[DFT (PBEsol)] Pd7Cu5, (100) film, about 7 Å thick ({10-10} on the underlying hexagonal axes): work function φ = 5.1 eV
[rev-vdW-DF2] HfTiSi (space group P-62m), (10-10) surface, 18.0 Å film: work function φ = 3.9 eV
[DFT (PBEsol)] ScBiS2 (space group C2/c), (010) surface, 9.1 Å film: work function φ = 4.3 eV
[v2-sregTM] Sc3AsS2(10-10) slab (space group P-3m1, no. 164), 12.9 Å thin film: work function φ = 3.7 eV
[HSE06 hybrid DFT] WCo3Al2(101) slab (space group P4/mmm, no. 123), 5.3 Å thin film: work function φ = 4.0 eV
[r2SCAN meta-GGA] Pd2Au5Ag2, (001) film, about 8 Å thick (on the ordered crystal's own axes): work function φ = 4.8 eV
[DFT (PBEsol)] tetragonal BaFe2As2 (space group I4/mmm), (101) surface, 7.5 Å film: work function φ = 3.2 eV; vs experiment: BaFe2As2 (122-type iron arsenide, I4/mmm): work function = 1.8 eV ((001) face, photoemission spectroscopy)
[DFT (PBEsol)] Mg2Sc2Pd (space group I4/mmm), (110) surface, 6.9 Å film: work function φ = 3.4 eV
[HSE06 hybrid DFT] Ca2AgIn, (100)-oriented film, ~10 Å thick ({110} of the parent cubic lattice), outermost Ca replaced by Sr: work function φ = 2.9 eV
[HSEsol] LaCrAs2, (11-20)-oriented film, approximately 8 Å thick, indexed in the ordered unit cell, with Y on the outermost La sites: work function φ = 3.8 eV
[r2SCAN meta-GGA] Au4GaSnSb2 (space group I4/mmm), (100) surface, 8.4 Å film: work function φ = 4.5 eV
[DFT (PBEsol)] WTaAs3(100) slab (space group C2/m, no. 12), 11.0 Å thin film: work function φ = 4.9 eV
[HSE06 hybrid DFT] chromium diarsenide (CrAs2) (space group Cmc21, no. 36), (110) surface, 8.8 Å thin film: work function φ = 4.2 eV
[DFT (PBEsol)] Ba2TaS2Se2 (space group I4/mmm), (100) surface, 9.5 Å film: work function φ = 3.3 eV
[HSE06 hybrid DFT] Nb2Sn(001) slab (space group I4/mmm, no. 139), 13.6 Å thin film: work function φ = 3.6 eV
[DFT (PBEsol)] MgZn2Al2(100) slab (space group I4/mmm, no. 139), 9.7 Å thin film: work function φ = 4.2 eV
[DFT (PBEsol)] ScTaN2(11-20) slab (space group P63/mmc, no. 194), 7.6 Å thin film: work function φ = 3.6 eV
[MS-PBEl] TaGeTe4 (space group Cmc21, no. 36), 2D sheet, 2-layer-thick film: work function φ = 4.4 eV
[r2SCAN+SOC] Ta2NbW5(100) slab (space group I4/mmm, no. 139), 11.3 Å thin film: work function φ = 4.8 eV
[r2SCAN meta-GGA] MnCoGa (space group I4mm), (110) surface, 10.4 Å film: work function φ = 4.6 eV
[HSE06 hybrid DFT] TiNb2Mo3 (space group Cmm2), (010) surface, 11.3 Å film: work function φ = 4.6 eV
[optB88-vdW] AgCu4Al2, (100)-oriented film, approximately 8 Å thick, indexed in the ordered unit cell, with Rh on the outermost Ag sites: work function φ = 4.6 eV
[BEEF-vdW] K2IrO4(001) slab (space group C2/m, no. 12), 17.4 Å thin film (remark: doubtful: the run may have ended in a false, metastable or unconverged electronic or spin state): work function φ = 3.3 eV
[r2SCAN+SOC] Sn4SbP2(10-11) slab (space group R-3m, no. 166), 10.5 Å thin film: work function φ = 4.6 eV
[DFT (PBEsol)] YTi2Co2(100) slab (space group I4/mmm, no. 139), 8.2 Å thin film: work function φ = 3.8 eV
[HSEsol] NbVSi(001) slab (space group Pnma, no. 62), 11.8 Å thin film: work function φ = 4.2 eV
[DFT (PBEsol)] palladium monotelluride (PdTe) (space group R3m, no. 160), (11-20) surface, 16.6 Å thin film: work function φ = 4.8 eV
[DFT (PBEsol)] Ir3Co4Pt(110) slab (space group P4mm, no. 99), 9.3 Å thin film: work function φ = 5.3 eV
[HSE06 hybrid DFT] RhPt(100) slab (space group P4/nmm, no. 129), 10.9 Å thin film: work function φ = 4.8 eV
[DFT-LDA] NbPtCu (space group P-6m2), (11-20) surface, 10.8 Å film: work function φ = 4.7 eV
[r2SCAN meta-GGA] IrPd5(11-20) slab (space group P-6m2, no. 187), 8.2 Å thin film: work function φ = 4.8 eV
[DFT-LDA] Mg3La3Pt2Pd(10-10) slab (space group P-62m, no. 189), 19.8 Å thin film: work function φ = 3.0 eV